| formula | symmetry | system | functional | remark | result | expt. |
|---|---|---|---|---|---|---|
| LaY3In4S12 | Pm | - | r²SCAN | - | mean distance from Y to its 6 nearest neighbours 2.818 Å; mean distance from La to its 6 nearest neighbours 2.934 Å | - |
| Ga4P3Sb | R3m | - | HSE06 | - | theoretical band gap 0.5 eV | - |
| Mg4Sb2O | I4/mmm | same cell size and shape as Mg4Bi2O | MACE-MPA-0 (machine-learned potential) | without LO-TO splitting | top optical phonon 323 cm⁻¹ | - |
| BaLa3Al8 | P3m1 | - | r²SCAN | - | resistivity at 300 K 76 μΩ cm | - |
| Ga3AlP2Sb2 | P3m1 | uniaxial [11-20] strain of -2% | HSE06 | - | volume 24 Å³ per atom | - |
| SrCu2Si | P63/mmc | - | PBEsol | - | density of states within about 0.2 eV of the Fermi level 0.360 states/eV per atom; shear modulus (Hill average) 34.07 GPa; Young's modulus (Hill average) 87.93 GPa; elastic constant C11 172.9 GPa; elastic constant C12 63.86 GPa; elastic constant C13 20.90 GPa | - |
| HfZrCrMo3 | R3m | - | r²SCAN | without LO-TO splitting | top optical phonon 332 cm⁻¹ | - |
| YCuOSe | P4/nmm | at 5 GPa | r²SCAN | - | lattice constant a 3.825 Å; lattice constant c 8.510 Å; density 6.599 g/cm³; mean distance to the nearest neighbour 2.343 Å; shortest distance from O to its first shell of neighbours 2.216 Å; longest distance from O to its first shell of neighbours 2.216 Å | YCuOSe (tetragonal layered LaCuOS-type, P4/nmm) at ambient pressure: a = 3.879, c = 8.731 Å (powder XRD) |
| MgZn4S3Te2 | Imm2 | uniaxially strained by +2% along [100], zero transverse strain | PBEsol | without LO-TO splitting | top optical phonon 342 cm⁻¹ | - |
| LiZrIrGe | F-43m | - | WC | - | hole mass (harmonic mean over directions) 0.634 m_e | - |
| MgCd4Se4S | P1 | - | PBEsol+D3(BJ) | - | mean electron mass 0.11 electron masses | - |
| Al2Ir | P4/mmm | - | PBEsol | - | density 8.075 g/cm³; mean distance to the nearest neighbour 2.546 Å; mean distance from Ir to its 10 nearest neighbours 2.595 Å | - |
| Mg8Ir2MnCu | P422 | - | PBEsol+DMFT | not the ground state | largest lasting moment of a d shell in the paramagnet 3.487 μB; largest instantaneous moment of a d shell 3.590 μB | - |
| Pt2AlGaGe2 | P-4m2 | - | PBEsol | - | highest zone-centre vibration of the computed cell 273.6 cm⁻¹; energy of mixing from PtGaGe and PtAlGe in the F-43m structure -1.108 meV/atom | - |
| Mg2SnO4 | Pbam | - | PBEsol | - | energy relative to the Fd-3m structure 0.52 meV/atom | - |
| TiVGe | I4/mmm | uniaxial [100] strain of -0.5% | PBEsol | - | volume 15 Å³ per atom | - |
| Mg4CuGa | I422 | - | r²SCAN | - | energy of formation -0.1 eV per atom | - |
| Mg2GeZnO4 | Pmm2 | - | PBEsol | without LO-TO splitting | top optical phonon 551 cm⁻¹ | - |
| Mg2ScNbO6 | Fm-3m | - | PBEsol | without LO-TO splitting | top optical phonon 926 cm⁻¹ | - |
| Pb3ZnSe3Te | R3m | - | HSE06 | without LO-TO splitting | top optical phonon 159 cm⁻¹ | - |
| TlLaHgBr6 | P312 | P = 1 GPa | LAK | - | volume 37 Å³ per atom | - |
| Hf7Ir | I4/mmm | - | PBEsol | - | elastic constant C33 162.4 GPa; elastic constant C44 54.44 GPa; Poisson's ratio (Hill average) 0.338; longitudinal speed of sound in a polycrystal 3.562 km/s; transverse speed of sound in a polycrystal 1.763 km/s; elastic Debye temperature 217.2 K | - |
| C2F6O3 | P-1 | P = 3 GPa | LDA | - | theoretical smallest direct gap 4.648 eV | - |
| KSePS | Cc | same cell size and shape as KSeAsS | HSE06 | - | theoretical band gap 2.5 eV | - |
| YAgSSe | Cmm2 | - | r2SCAN+SOC | - | energy of formation -1.5 eV per atom | - |
| C40 chromium disilicide | P6222 | uniaxial [11-20] strain of +3% | HSE06 | - | theoretical band gap 1.3 eV | unstrained CrSi2 (C40 hexagonal, P6222): band gap 0.35 eV (indirect) |
| Cd4SSe3 | Pm | -0.8% biaxial strain in the (001) plane | r2SCANh | - | theoretical smallest direct gap 1.715 eV | - |
| ZnGe4O9 | C2 | - | r²SCAN | without LO-TO splitting | top optical phonon 933 cm⁻¹ | - |
| zinc oxide | P63mc | (11-20) in-plane biaxial strain of +0.5% | PET-MAD-S 1.6 (machine-learned potential) | without LO-TO splitting | top optical phonon 557 cm⁻¹ | - |
| stannite Cu2ZnGeSe4 | I-42m | -3.6% uniaxial strain along [100] | SG4 | - | volume 21 Å³ per atom | unstrained Cu2ZnGeSe4 (I-42m): volume 21.73 Å³/atom (diffraction) |
| W2Co6AlCu3 | I4mm | - | PET-OMat-S (machine-learned potential) | - | shear modulus (Hill average) 81.33 GPa; Young's modulus (Hill average) 212.6 GPa; highest zone-centre vibration of the computed cell 315.4 cm⁻¹; energy of mixing from WCo3Al2 and WCo3Cu2 in the P4/mmm structure 6.951 meV/atom; Poisson's ratio (Hill average) 0.307; longitudinal speed of sound in a polycrystal 5.199 km/s | - |
| 2H-WSe2 | P63/mmc | +1.5% biaxial strain in the (0001) plane | GW (G₀W₀@HSE06) | - | theoretical band gap 1.4 eV | unstrained WSe2 (layer-type, P63/mmc): band gap 1.2 eV |